Calculated properties

Q: What does HSE give for rhombohedral LaFeO3 [R-3c] (at 6 GPa)?
A: The magnetic moment is 0.00 μB/atom.
Experiment gives LaFeO3 (orthorhombic perovskite, Pnma) at ambient pressure a saturation moment per atom of 0.0088 μB (single crystal, in a saturating field, weak ferromagnetic moment of canted antiferromagnet).

Task: estimate the GGA-PBEsol result for intermetallic Ta$_{5}$Nb$_{2}$Ru$_{7}$ [No. 123].
Answer: density of states within about 0.4 eV of the Fermi level 0.834 states/eV per atom

Q: What does GGA-PBE give for ordered Ge$_{0.5}$Si$_{0.5}$O$_{2}$ [No. 65] (-1% axial strain in the [100] direction)?
A: The volume is 8.8 Å³/atom.

Task: estimate the GGA-PBEsol result for Ta$_{4}$CN [No. 149] (+1.6% (11$\bar{2}$0) biaxial strain, out-of-plane dimension fixed).
Answer: density of states within about 0.4 eV of the Fermi level 0.336 states/eV per atom, energy relative to the unstrained cell 13.77 meV/atom and mean in-plane stress, positive in tension 10.13 GPa

Q: What does WC give for In$_{2}$NAs [No. 8] (remark: doubtful: it includes the strain energy of another functional's geometry)?
A: The formation energy is 0.08 eV/atom.

Q: What does MACE-MPA-0 (machine-learned potential) give for strontium tin titanium oxide (Sr$_{3}$SnTi$_{2}$O$_{9}$) [No. 65]?
A: The volume is 12.8 Å³/atom.

Q: What does r²SCAN give for intermetallic Ta$_{5}$Nb [No. 10]?
A: The volume is 18.0 Å³/atom.

Q: What does PBE+D3(BJ) give for Zn$_{2}$NCl [No. 156] (under biaxial strain of +2% in the (0001) plane)?
A: The strain normal to the (0001) plane is -1.009 %.

Task: estimate the GGA-PBEsol result for intermetallic Fe$_{2}$Ni [No. 67].
Answer: formation energy 0.02 eV/atom

Q: What does LDA give for rock-salt AgF [Fm-3m]?
A: The theoretical band gap is 0.00 eV.
Measurements on AgF (Fm-3m) find a band gap of 2.8 eV (4.8 K).

Task: estimate the GGA-PBEsol result for ordered Mg$_{0.5}$Zn$_{0.5}$O [No. 156] (under biaxial strain of -1.5% in the (0001) plane).
Answer: lattice constant a 3.182 Å, lattice constant c 15.95 Å, density 4.333 g/cm³, mean distance to the nearest neighbour 1.961 Å, shortest distance from Zn to its first shell of neighbours 1.963 Å and longest distance from Zn to its first shell of neighbours 1.971 Å

Q: What does GGA-PBE give for tantalum tungsten sulfide (TaWS$_{4}$) [No. 187]?
A: The density of states within about 0.2 eV of the Fermi level is 0.386 states/eV per atom.

Task: estimate the r²SCAN result for RbZn$_{2}$BO$_{3}$H$_{2}$ [No. 155] (remark: doubtful).
Answer: hole mass (harmonic mean over directions) 3.383 m_e

Task: estimate the PET-OMat-S (machine-learned potential) result for lead tin ruthenium oxide (Pb$_{3}$SnRu$_{2}$O$_{9}$) [No. 123] (+2% (100) biaxial strain, out-of-plane dimension fixed).
Answer: energy relative to the unstrained cell 10.94 meV/atom and mean in-plane stress, positive in tension 6.237 GPa

Q: What does SCAN give for lutetium gallium oxide (LuGaO$_{3}$) [No. 194]?
A: The electron effective mass is 0.32 m_e.

Q: What does LDA give for In6AlP7 [I-4m2] (+3% biaxial strain in the (001) plane)?
A: The hole mass (harmonic mean over directions) is 0.160 m_e, the energy relative to the unstrained cell is 12.21 meV/atom and the mean in-plane stress, positive in tension is 2.656 GPa.